formula  symmetry  case  experiment  method  volume [Å³ per atom]
monoclinic PtZrS4  No. 10  -2% biaxial strain in the (100) plane  -  PET-MAD-S 1.6+D3(BJ) (machine-learned potential)  20.3
Ge2CdZnO4  Cm  -  -  MACE-MPA-0 (machine-learned potential)  16.1
chalcopyrite InLiSe2  -  -  -  PBE+D3  25.8
monoclinic Mo6C5  No. 12  -0.8% biaxial strain in the (001) plane  -  LAK  11.6
rocksalt BaSe  -  -  volume 35.94 Å³/atom (diffraction)  r2SCAN  36.7
tetragonal Hf2ZrBa3O9  No. 123  -0.5% biaxial strain in the (001) plane  -  PBEsol  14.3
CuZrWO6  P42nm  +2% biaxial strain in the (110) plane  -  PET-OMat-S (machine-learned potential)  12.3
cubic ordered MgTe0.25Se0.75  No. 215  -  -  PET-OMAD-S (machine-learned potential)  27.8
orthorhombic TaTiGe4  No. 22  -  -  PBE  16.3
L12 TiPd3  Pm-3m  -  volume 13.94 Å³/atom (diffraction)  MACE-MPA-0 (machine-learned potential)  15.1
monoclinic ordered Ge0.5Si2.5N4  No. 6  +1.6% biaxial strain in the (010) plane  -  MACE-MPA-0 (machine-learned potential)  11.2
monoclinic ordered WS0.25Se1.75  No. 6  -1% biaxial strain in the (001) plane  -  PBE+D3(BJ)  19.3